Calculations on Bi<sub>4</sub>Sb<sub>2</sub>Te<sub>9</sub> (C2/m, monoclinic) with PBE+D3(BJ) (remark: doubtful: the gap is so narrow that the bands may be crossed or inverted) yield a calculated smallest direct gap of 0.141 eV.
With DFT-r2SCAN, we obtain for In<sub>2</sub>Ga<sub>2</sub>PSb<sub>3</sub> (Cm, monoclinic) an average volume per atom of 29.5 A^3/atom.
With HSEsol, we obtain for a N-on-O substitution (N<sub>O</sub>) in ilmenite MgTiO<sub>3</sub> (with 16.7% nitrogen) (remark: doubtful) a calculated widest gap in the density of states around E<sub>F</sub> of 2.219 eV. In the lab, undoped MgTiO3 (geikielite, R-3) shows a band gap of 3.7 eV.
Calculations on ZrRe2 (P63/mmc) with DFT-r2SCAN yield a unit cell dimension a of 5.275 Å and a lattice parameter c of 8.648 Å. In the lab, ZrRe2 (P63/mmc) shows a = 5.27, c = 8.635 Å (MgZn2 type (C14)).
Calculations on Ga2AlN3 (Cm) with DFT-r2SCAN yield a calculated widest gap in the density of states around E<sub>F</sub> of 3.060 eV and a calculated energy gap between occupied and unoccupied states of 3.060 eV. As measured, Ga2AlN3 (alloy, P63mc) has a band gap of 4.09 eV (film, photoluminescence peak).
Calculations on Na<sub>3</sub>Li<sub>2</sub>ReO<sub>6</sub> (C2, monoclinic) with DFT-PBEsol yield an average volume per atom of 10.8 A^3/atom.
With RPBE, we obtain for NiAs2 (Fm-3m) an electronic density of states near the Fermi level (within about 0.2 eV) of 0.319 states/eV per atom.
With HSE06@PBE, we obtain for the rutile MgF<sub>2</sub> (1 0 0) surface (P4<sub>2</sub>/mnm, tetragonal) (6.9 Å slab) a calculated smallest direct gap of 8.796 eV. As measured, bulk MgF2 (P42/mnm) has a band gap of 12.0 eV.